DFT results

[HSE] O6SnSr2Ti [Fm-3m, #225], 1.5 GPa: theoretical electronic band gap = 4.8 eV
[GGA-PBEsol] Co2Ni2RuSi10 [R3m, #160], +3.6% biaxial strain parallel to (0001), zero out-of-plane strain: theoretical electronic band gap = 0.0 eV
[HSE06+D3(BJ)] Na3Cl2Br [P-6m2]: theoretical electronic band gap = 5.2 eV
[HSE] SnMoS4 [P-6m2]: theoretical electronic band gap = 0.5 eV
[GFN1-xTB (tight binding)] SnSi4Ge5 [R3m], -0.5% biaxial strain in the (10-10) plane (remark: doubtful: so small a gap may close between the k-points): theoretical electronic band gap = 0.0 eV
[RPBE] epsilon-Cu3Sn [Pmmn]: theoretical electronic band gap = 0.0 eV; vs measured: Cu3Sn (Cmcm): band gap = 0 eV (metallic, no gap)
[GGA-PBE] WTiSi2 [Pmc21]: theoretical electronic band gap = 0.0 eV
[rSCAN] ScTi3N4 [Cmmm]: theoretical electronic band gap = 0.0 eV
[rev-vdW-DF2] MoSe3SnTe [P3m1, #156]: theoretical electronic band gap = 0.0 eV
[GGA-PBEsol] TlGeI3 [R3m], +0.8% uniaxial strain along [0001]: theoretical electronic band gap = 0.5 eV
[GGA-PBEsol] Ca3O4Zn [P4/mmm, #123]: theoretical electronic band gap = 2.4 eV
[GGA-PBEsol] AsPSi2, two-dimensional crystal: theoretical electronic band gap = 1.7 eV
[HSE06@PBE] Al4GaN6Y [Cm, #8], +3% biaxial strain parallel to (100): theoretical electronic band gap = 3.7 eV
[HSE06@PBE] PbZrBr6, sheet, +3% biaxial strain in its plane: theoretical electronic band gap = 4.1 eV
[GGA-PBEsol] CoFe6Pd [Amm2, #38], fixed Fe6CoNi cell: theoretical electronic band gap = 0.0 eV
[GGA-PBEsol] Hf3O8Si [R-3, #148]: theoretical electronic band gap = 3.1 eV